| Formula | Space group | Case | experiment | Functional | Computed VBM–CBM gap [eV] |
|---|---|---|---|---|---|
| Ba2PCl | R-3m, #166 | - | - | DFT-HSE06 | 1.82 |
| Cu2CdSiTe2S2 | Fmm2 | - | - | DD-r2SCANH | 1.30 |
| MgCN2 | P6_3/mmc, #194 | uniaxial strain ∥ [1-100]: -2.4% | - | B3LYP | 5.26 |
| 1T-PtTe2 | - | uniaxial strain ∥ [11-20]: +0.5% | PtTe2 (1T monolayer, P-3m1): band gap 0.51 eV (monolayer, film, scanning tunneling spectroscopy) | DFT-HSE06 | 0.00 |
| F | Fmmm, #69 | at p = 1 GPa | - | RS-DDH | 10.57 |
| RaSr2Se3 | P-3m1, #164 | -1% (11-20) biaxial strain | - | DFT-r2SCAN | 2.49 |
| Ba3Lu4O9 | R3 | +2.4% biaxial strain in the (10-10) plane, other dimensions held | unstrained Ba3Lu4O9 (R3): band gap 5.64 eV (powder, diffuse reflectance) | DFT-HSE06 | 4.81 |
| BeCd3S2Se2 | R3m, #160 | -0.5% (10-10) biaxial strain | - | GW (G₀W₀@r2SCAN) | 1.96 |
| RbLi2AsBr6 | R-3, #148 | - | - | SCAN | 3.42 |
| Ga6PAs5 | C222, #21 | cell parameters taken from Al6PAs5 | - | DFT-HSE06 | 1.52 |
| chalcopyrite AgGaS2 | I-42d | +1.5% uniaxial strain along [001], other dimensions held | unstrained AgGaS2 (I-42d): band gap 2.7 eV | DFT-HSE06 | 2.18 |
| Si3Ge2Sn | I-4m2, #119 | at p = 3 GPa | - | DFT-HSE06 | 0.69 |
| K5AuBi2 | R-3m, #166 | - | - | rMGGAC | 1.19 |
| CdI2-type HfS2 | - | +1.5% biaxial strain in (0001), no Poisson relaxation | unstrained HfS2 (1T, CdI2-type, P-3m1): band gap 1.99 eV (300 K, optical absorption) | HSE06+D3(BJ) | 1.69 |
| Ti2PdCu | P4/mmm, #123 | - | - | r2SCAN+rVV10 | 0.00 |
| FrTl2NbS4 | I-42m, #121 | - | - | r2SCANh | 3.42 |